GW (G0W0 from PBE) predicts that orthorhombic GaIn3P4 in No. 38 (biaxial ε∥ = +1.5%, (001) plane) has a calculated band gap of 1.06 eV. In experiments on In0.75Ga0.25P (P63mc), the band gap is 1.6 eV (nanostructure, 10 K, photoluminescence assigned to band-to-band emission). GW (G0W0 from PBE) gives In2GaAlN4 in P3m1 a calculated band gap of 0.95 eV. HSE06@PBE predicts that CdZnS2 in P3m1 has a calculated band gap of 2.39 eV. DFT-LDA gives orthorhombic Ag3Cu3Sn2 in No. 25 (biaxial ε∥ = -1.5%, (100) plane) a calculated band gap of 0.00 eV. GW (G0W0 from PBE) predicts that trigonal Al3InN4 in No. 156 has a calculated band gap of 2.40 eV. DFT (PBEsol) gives orthorhombic GeSi7 in No. 38 a calculated band gap of 0.39 eV. DFT (PBE) predicts that 6H-CSi (initial space group P63mc, form 2) has a calculated band gap of 2.02 eV. In the lab, CSi (P63mc) shows a band gap of 2.9 eV (6H, 298 K). PBE0 predicts that In2AlSbAs2 in P3m1 (-0.8% biaxial strain in the (0001) plane) has a calculated band gap of 0.00 eV. DFT (PBE) gives C15 Co2Hf in No. 227 (ε_[001] = +3%, uniaxial) a calculated band gap of 0.00 eV. GW (G0W0 from PBE) predicts that zinc-blende SZn in No. 216 has a calculated band gap of 3.29 eV. When it is measured, the band gap is 3.66 eV (zincblende, 300 K). HSE06@PBE gives monoclinic AlInO3 in No. 12 a calculated band gap of 3.56 eV. vdW-DF-C09 predicts that orthorhombic AuCuLa2Se4 in No. 28 (biaxial ε∥ = -1.2%, (001) plane) has a calculated band gap of 1.06 eV. PW91 gives cubic Bi3Ca in No. 221 a calculated band gap of 0.00 eV. When it is measured, the band gap is 0 eV (a metal, no gap). DFT (PBE) gives orthorhombic O4RuTa in No. 65 (under an applied pressure of 5 GPa) a calculated band gap of 0.00 eV. revPBE predicts that trigonal GaInN3Sc in No. 156 (+2.25% strain along [1-100], no Poisson relaxation) has a calculated band gap of 0.85 eV. GFN1-xTB (tight binding) predicts that trigonal MoS3SeW in No. 156 has a calculated band gap of 1.29 eV. HSE06@PBE predicts that SnGeO4 in P21/c (+1.6% biaxial strain in the (001) plane) has a calculated band gap of 2.14 eV. GW (G0W0 from PBE) predicts that rhombohedral AlGaN2 in No. 160 has a calculated band gap of 4.08 eV. HSE06@PBE predicts that Cd2Sb2O7 in Fd-3m (-3% biaxial strain in the (001) plane, other dimensions held) has a calculated band gap of 2.30 eV. r²SCAN+D3(BJ)-ATM predicts that SrCaTi2O6 in I-42m (-1.2% biaxial strain in the (001) plane) has a calculated band gap of 2.69 eV. WC gives hexagonal AuLuSn in No. 186 (under an applied pressure of 3 GPa) a calculated band gap of 0.00 eV. rVV10 predicts that trigonal AlAs2In in No. 164 (under an applied pressure of 1 GPa) has a calculated band gap of 0.00 eV. DFT (PBEsol) predicts that cubic Ca3Ga in No. 225 (under an applied pressure of 2 GPa) has a calculated band gap of 0.00 eV. PBE+SOC gives orthorhombic HfSi8Ti3 in No. 21 (biaxial ε∥ = -3.6%, (001) plane) a calculated band gap of 0.00 eV. HSE06@PBE predicts that rhombohedral InNaO2 in No. 166 ((0001) plane strained biaxially by +2.4%, remaining dimensions unchanged) has a calculated band gap of 3.01 eV. Measurements on unstrained InNaO2 (rhombohedral delafossite, R-3m) find a band gap of 3.9 eV (powder, diffuse reflectance spectroscopy). HSE06@PBE predicts that orthorhombic Mo3Se8W in No. 25 has a calculated band gap of 1.30 eV. HSE06@PBE predicts that trigonal CsO7Pb2RbSn2 in No. 143 has a calculated band gap of 3.91 eV. HSE06@PBE gives cubic Cs3Sb in No. 225 (ε_[110] = -1%, uniaxial) a calculated band gap of 1.18 eV. Experiment gives unstrained Cs3Sb (DO3, Fm-3m) a band gap of 1.6 eV. WC gives monoclinic N3Ru2Ta4 in No. 12 (biaxial ε∥ = +1.5%, (001) plane) a calculated band gap of 0.00 eV. PW91 predicts that orthorhombic Cd2PbSe3 in No. 44 has a calculated band gap of 1.49 eV. SCAN predicts that Ru3Sn2 in R-3m has a calculated band gap of 0.00 eV. DFT (PBE) predicts that tetragonal CuO in No. 131 (ε_[100] = +1%, uniaxial) has a calculated band gap of 0.00 eV.